LDA gives Mn<sub>2</sub>Fe<sub>5</sub>CoB<sub>4</sub> (Pm, no. 6) a density of states within about 0.4 eV of the Fermi energy of 1.052 states/eV per atom, a spin polarization P close to the Fermi level of 5.86 % and a maximum spin magnetic moment on a single atom of 1.297 μB. PET-OMAD-S (machine-learned potential) predicts that TaSe<sub>4</sub> (P4/mcc, no. 124) has a minimum optical phonon frequency ω<sub>min</sub> at the Γ point (imaginary modes negative) of 87.17 cm^-1. PBE predicts that a 2D form of Bi<sub>2</sub>Sb<sub>4</sub>Se<sub>6</sub>Te<sub>3</sub> (-2.4% biaxial strain in its plane) has a computed minimum direct energy gap of 1.178 eV. r2SCAN predicts that Pb2ZrHfO6 (Pmm2) has a volume of 14.5 Å³ per atom. PBEsol gives MoRu2IrO8 (Pmmm) a density of states within about 0.4 eV of the Fermi energy of 0.631 states/eV per atom, a spin polarization P close to the Fermi level of 7.88 % and a maximum spin magnetic moment on a single atom of 0.476 μB. PET-MAD-S 1.6 (machine-learned potential) gives SnPF (P-6m2, no. 187) a minimum optical phonon frequency ω<sub>min</sub> at the Γ point (imaginary modes negative) of -120.1 cm^-1. SCAN predicts that LuNbO<sub>4</sub> (P2<sub>1</sub>, no. 4) has a volume of 11.6 Å³ per atom. PET-MAD-S 1.6 (machine-learned potential) predicts that TiGeC<sub>2</sub> (P6<sub>3</sub>mc, no. 186) has a minimum optical phonon frequency ω<sub>min</sub> at the Γ point (imaginary modes negative) of 94.32 cm^-1. PET-OMAD-S (machine-learned potential) gives LiVO<sub>2</sub> (R-3m, no. 166) a minimum optical phonon frequency ω<sub>min</sub> at the Γ point (imaginary modes negative) of 273.5 cm^-1. LDA predicts that In<sub>5</sub>BSbPAs<sub>4</sub> (Pm, no. 6) (remark: doubtful: it includes the strain energy of another functional's geometry) has a formation enthalpy of 0.05 eV atom⁻¹. PET-OMAD-S (machine-learned potential) predicts that tetragonal rutile VO<sub>2</sub> (at 10 GPa) has a volume of 9.1 Å³ per atom. When VO2 (P42/mnm) at ambient pressure is measured, the volume is 9.77 Å³/atom (diffraction). revTPSS gives rosiaite-type SrSb<sub>2</sub>O<sub>6</sub> a volume of 14.8 Å³ per atom. In the lab, it shows a volume of 14.35 Å³/atom (294 K, diffraction). PBE+D3 gives cubic CsPbCl<sub>3</sub> (Pm-3m, no. 221) a computed minimum direct energy gap of 1.908 eV. r2SCAN predicts that SrMn<sub>2</sub>As<sub>2</sub> (P-3m1, no. 164) (no spin) (remark: doubtful: it includes the strain energy of another functional's geometry) has an energy relative to the FM-initialized state of 968.9 meV per Mn atom. PBE gives ZnSiO<sub>3</sub> (C2/m, no. 12) (+1% uniaxial strain along [010]) a volume of 9.9 Å³ per atom. In experiments on unstrained ZnSiO3 (C2/c), the volume is 11.05 Å³/atom (diffraction). RPBE gives Cd<sub>3</sub>PSb (Cmme, no. 67) (on the lattice of Cd3PAs) (remark: doubtful) a density of states within about 0.2 eV of the Fermi energy of 0.243 states/eV per atom.